Simulation summary

formula, space group, case, observed, theory, remark, result
D022 tantalum trialuminide, -, +2% [110] uniaxial strain, "unstrained TaAl3 (I4/mmm): volume 15.75 Å³/atom (293 K, diffraction)", EAM (force field), -, volume 17 Å³/atom
h-boron nitride, -, -, volume 9.04 Å³/atom (diffraction), optB88-vdW, -, volume 9 Å³/atom
TaSbO5, I4mm, -, -, PET-OMAD-S+D3(BJ) (machine-learned potential), -, volume 18 Å³/atom
trigonal TiSiC2, P3m1, -, -, MACE-MPA-0 (machine-learned potential), -, elastic constant C44 52.78 GPa
ScCu2InO4, C2/m, +0.75% uniaxial strain along [001], -, PBEsol, -, volume 13 Å³/atom
CaCl2-type platinum dioxide, -, +2.4% (001) biaxial strain, -, PBE, -, volume 11 Å³/atom
2H-lead iodide, P-3m1, -3.6% (0001) biaxial strain, -, PBE+D3(BJ), -, strain normal to the (0001) plane 3.498 %
L21 MnFe2Si, -, +2.4% [111] uniaxial strain, "unstrained MnFe2Si (Fm-3m): saturation moment per atom 0.55 μB (polycrystal, 3 K, vibrating sample magnetometry)", RPBE, -, net magnetic moment 0.8 μB/atom
rhombohedral Ga3Al2P5, R3m, constrained to the Ga3Al2As5 lattice, -, PBE0, -, calculated band gap 2.4 eV
tetragonal Li4Na2HgPb, P4/mmm, -, -, PET-OMAD-S (machine-learned potential), -, elastic constant C44 14.55 GPa; Poisson's ratio (Hill average) 0.297; longitudinal speed of sound in a polycrystal 2.648 km/s; transverse speed of sound in a polycrystal 1.423 km/s; elastic Debye temperature 173.1 K
monoclinic Pt2TeSe3, P2/m, -, -, r2SCAN+D3(BJ), doubtful, density of states within about 0.4 eV of the Fermi level 0.234 states/eV per atom
orthorhombic SnSiO4, Pmn21, -, -, PBE, -, longest distance from O to its first shell of neighbours 2.114 Å
Al3PAs2, I-4m2, -, -, MACE-MPA-0 (machine-learned potential), -, elastic constant C44 51.93 GPa; Poisson's ratio (Hill average) 0.312; Vickers hardness (empirical estimate) 5.706 GPa; longitudinal speed of sound in a polycrystal 6.544 km/s; transverse speed of sound in a polycrystal 3.421 km/s; elastic Debye temperature 404.0 K
trigonal InGaPSb, P3m1, "+1% biaxial strain parallel to (0001), zero out-of-plane strain", -, r2SCAN+D3(BJ), -, "energy relative to the unstrained cell 2.448 meV/atom; mean in-plane stress, positive in tension 1.506 GPa"
triclinic Zr3Se2S4, P-1, +1% (001) biaxial strain, -, r2SCAN+D3(BJ), -, volume 24 Å³/atom
hexagonal AgIn, P-6m2, +0.75% [11-20] uniaxial strain, -, PBE, -, volume 21 Å³/atom
tetragonal CuPbP2, I-42d, -, -, PBEsol, -, calculated band gap 0.0 eV
tetragonal ScInN2, P4/mmm, +3% [001] uniaxial strain, -, PBEsol, without LO-TO splitting, highest zone-center phonon frequency 459 cm-1
trigonal NbSiC2, P3m1, "ordered, space group P3m1, 25% unlike pairs", -, PBEsol, -, lattice constant a 3.196 Å; lattice constant c 10.94 Å; density 4.977 g/cm³; mean distance to the nearest neighbour 1.962 Å
Ti2AlC MAX phase, P63/mmc, -, -, PBE, -, formation energy -0.8 eV/atom
cubic LiPbBi, F-43m, -, -, revPBE, -, density of states within about 0.2 eV of the Fermi level 0.224 states/eV per atom; mean Fermi velocity 4.341 10⁵ m/s
orthorhombic WRuO4, Cmmm, -1.5% (100) biaxial strain, -, PBEsol, -, lattice constant a 6.793 Å; lattice constant b 6.728 Å; lattice constant c 2.739 Å; density 9.258 g/cm³; mean distance to the nearest neighbour 1.935 Å; shortest distance from O to its first shell of neighbours 1.926 Å
tetragonal Re3P, I-42m, -, -, r2SCAN, -, density 17.53 g/cm³; mean distance to the nearest neighbour 2.420 Å; lattice constant a 9.531 Å; lattice constant c 4.918 Å; mean distance from the Re site to its first shell of neighbours 2.828 Å
FeRhPdAl, Pmmm, -, -, MACE-MPA-0 (machine-learned potential), not the ground state, formation energy -0.5 eV/atom